Calculated properties

brookite TiO2 was studied in Buckingham (force field), where its average volume per atom equals 10.6 Å3/atom. Experimentally, it has a volume of 10.72 Å³/atom (diffraction).
rhombohedral Ni2Cu5 (space group R-3m, No. 166) was studied in PBEsol, where its calculated band-gap energy equals 0.00 eV.
Within r2SCAN, orthorhombic HfIrSi (space group Pnma, No. 62) is found to have a density of states within about 0.4 eV of the Fermi energy of 0.481 states/eV per atom, a polycrystalline shear modulus in the Voigt-Reuss-Hill approximation of 124.2 GPa, a polycrystalline Young's modulus (Hill) of 315.2 GPa, a Poisson's ratio (Voigt–Reuss–Hill average) of 0.269, a longitudinal sound velocity vl (polycrystalline) of 5.284 km s⁻¹ and a polycrystalline shear wave velocity of 2.971 km s⁻¹.
Within r2SCAN, orthorhombic Pb3Zn2Se2Te3 (space group Immm, No. 71) is found to have an E_f of -0.42 eV/atom.